* cubic (3C) C drift region of thickness 14 µm and dopant density 2 × 10^15 cm^-3: DFT-PBEsol energy above the binaries 0.0 meV per atom
* thallium ejected from its lattice site in GaAs under an applied strain of +1.5%: PBEsol Born-Oppenheimer dynamics with relativistic knock-on kinematics least electron energy that displaces 475 keV
* GaPtZr (#189): DFT-r2SCAN formation energy -1.07 eV per atom
* ThCeAsTe2 (#63): DFT-r2SCAN (remark: the magnetic order is undecided) largest atomic moment 1.04 μB, magnetisation 0.00 T
* KLaTe2 (R-3m): an optimally tuned hybrid (PBE-based, with a spin-orbit correction) calculated excess of the least direct gap over the band gap, by the optimally tuned hybrid 0.71 eV
* Ga-doped Ge (10^19 cm⁻³) grown at 600 °C: VASP (PBEsol with hybrid band edges) (remark: in holes, at the solubility limit) log10 of the doping limit per cm³ 20.39
* OsHfP (#189): DFT-r2SCAN calculated band gap 0.00 eV; vs observed: band gap 0 eV (a metal, no gap)
* antiperovskite Ca3PbO (Pm-3m), (110) surface: DFT-r2SCAN surface energy 0.91 J/m²